IrIn2(110) slab in #225, 11.2 Å thick film / HSE06 hybrid DFT (remark: doubtful) / N(E) within ~0.2 eV of E_F: 0.369 states/eV per atom
Ta5WTiC7 in R3m, Nb substituting for Ta (site 5 of 5), 5% Nb / r2SCAN meta-GGA (remark: doubtful: the cells may differ in a second way, such as a distortion that only some of them made, so their differences needn't come from the stated change) / N(E) within ~0.4 eV of E_F: 0.308 states/eV per atom
Hf3Zr5N8 in #166, Ti_Zr (site 3 of 3), on 1 of 10 sublattice sites / r2SCAN meta-GGA / lattice parameter along the a axis: 6.430 Å / c-axis length: 15.76 Å / average distance from the dopant site to its 6 nearest neighbors: 2.261 Å / lattice volume change on a per-atom basis: -1.128 %
SrGaSiH(11-20) slab in #156, 8.3 Å thick film / LAK / CBM depth below vacuum: 3.30 eV
Cd5STe2Se2 in #8 / r2SCAN meta-GGA / N(E) within ~0.4 eV of E_F: 0.179 states/eV per atom
TaTi2Fe3As3 in Amm2 / r2SCAN meta-GGA / N(E) within ~0.4 eV of E_F: 0.752 states/eV per atom / mixing enthalpy with respect to P-62m TiFeAs and P-62m TaFeAs: 18.09 meV per atom
NbWAlC in #164, neutral v_C (next to 6 W), 32-atom simulation cell / DFT (PBEsol) / N(E) within ~0.4 eV of E_F: 0.365 states/eV per atom
chromium selenide bromide in #156 / DD-RSH-CAM / calculated widest band gap in the vicinity of the Fermi level: 2.339 eV / calculated gap between the highest occupied and lowest unoccupied levels: 2.339 eV / largest local spin magnetic moment μ_spin: 3.338 Bohr magnetons
Co7Pd4Ni5 in Pmm2 / r2SCAN meta-GGA / lattice parameter along the a axis: 2.586 Å / b lattice parameter: 4.154 Å / c-axis length: 17.66 Å
La3Zn2(101) slab in #139, 11.0 Å thick film / DFT-LDA / N(E) within ~0.2 eV of E_F: 1.177 states/eV per atom
TiFeIrGa in F-43m, Ru substituting for Ir, 1 in 8 / HSE06 hybrid DFT (remark: doubtful: it includes the strain energy of another functional's geometry) / substitution energy: 1.00 eV
RbLiCuAs in P21/m / DFT (PBEsol) / average distance between Li and its 8 nearest neighbours: 2.853 Å
Ba2CaTi3F18 in #71 / vdW-DF-cx (remark: doubtful: it includes the strain energy of another functional's geometry) / enthalpy of formation: -3.83 eV atom⁻¹
CoAg2Cu in #156, Cd_Cu (next to 3 Ag, 3 Co and 6 Cu), 16.7% Cd doping / PBEsol+DMFT / largest long-lived d-shell local moment in the paramagnetic state: 1.711 Bohr magnetons / max. instantaneous d moment: 1.898 Bohr magnetons
Hf5Si3 in P63/mcm, Ru substituting for Si, 1 in 12 / optB86b-vdW / N(E) within ~0.4 eV of E_F: 0.602 states/eV per atom
Zr4C2SbAs in #187 / vdW-DF-cx / N(E) within ~0.4 eV of E_F: 0.461 states/eV per atom
Sn4GeS5Se5, neutral Se_S (site 4 of 5) in a sheet, 30-atom simulation cell / HSE06 hybrid DFT / calculated widest band gap in the vicinity of the Fermi level: 1.401 eV / calculated gap between the highest occupied and lowest unoccupied levels: 1.401 eV
Ag2SnS2Te(100) slab in #36, 12.3 Å thick film / DFT (PBEsol) / CBM depth below vacuum: 4.27 eV
BaPdS2(110) slab in #63, 11.3 Å thick film / HSEsol / CBM depth below vacuum: 2.59 eV
RhNi3 in P63/mmc, (0001) surface, 6.1 Å film / DFT (PBEsol) / electron work function: 5.21 eV
PdCuAl2 in #123 / r2SCAN+rVV10 / N(E) within ~0.4 eV of E_F: 0.195 states/eV per atom
Sr3Sn2GeF18 in R32 / DFT-LDA (remark: doubtful: it includes the strain energy of another functional's geometry) / mixing enthalpy with respect to P312 SrSnF6 and P312 SrGeF6: 1.282 meV per atom
MoMn2Al, thin film exposing the (110) face, ca. 8 Å thick, outermost aluminum exchanged for gallium / DFT-LDA / magnetization M: 0.48 μB/atom
BaSF in #12 / HSE06 hybrid DFT / cell volume per atom: 22.9 Å³/atom; vs lab value: volume = 22.68 Å³/atom (293 K, diffraction)
Na2CrF4 in #14, Br_F (3-fold site), on 1 of 16 sublattice sites / DFT-LDA / total magnetic moment per cell: 16 Bohr magnetons / largest local spin magnetic moment μ_spin: 3.990 Bohr magnetons
TiSi3O8 in P3, neutral O vacancy (site 4 of 4), 36-atom cell / HSE06 hybrid DFT / calculated widest band gap in the vicinity of the Fermi level: 5.455 eV / calculated gap between the highest occupied and lowest unoccupied levels: 5.455 eV
Fe3Co6Ni4Pd2 in #8 / DFT (PBEsol) / N(E) within ~0.4 eV of E_F: 1.198 states/eV per atom / spin polarization near the Fermi level: -56.98 % / largest local spin magnetic moment μ_spin: 2.514 Bohr magnetons / mixing enthalpy with respect to R3m FeCo2Ni2 and R3m FeCo2Pd2: 9.286 meV per atom
Ti8Ta2C5 in #2, Mo_Ti (site 2 of 4), on 1 of 16 sublattice sites / r2SCAN meta-GGA / N(E) within ~0.4 eV of E_F: 0.628 states/eV per atom
NaGeBiTe3(11-20) slab in #156, 8.6 Å thick film / HSE06 hybrid DFT / CBM depth below vacuum: 3.40 eV
Mg3La2Zn3 in R3m, neutral La-on-Mg antisite (next to 4 La, 4 Mg and 6 Zn), 32-atom cell, from the pure elements / PBEsol+D3(BJ) (remark: doubtful: it includes the strain energy of another functional's geometry) / energy of formation: 0.71 eV
LaScZn4 in #216, neutral v_Zn, 24-atom simulation cell / DFT (PBEsol) / N(E) within ~0.4 eV of E_F: 0.737 states/eV per atom
Pt4S4Se3Te in #6, neutral v_S (site 3 of 4), 24-atom cell, μ_i = μ_i(pure element) / vdW-DF2 (remark: doubtful: it includes the strain energy of another functional's geometry) / energy of formation: 1.09 eV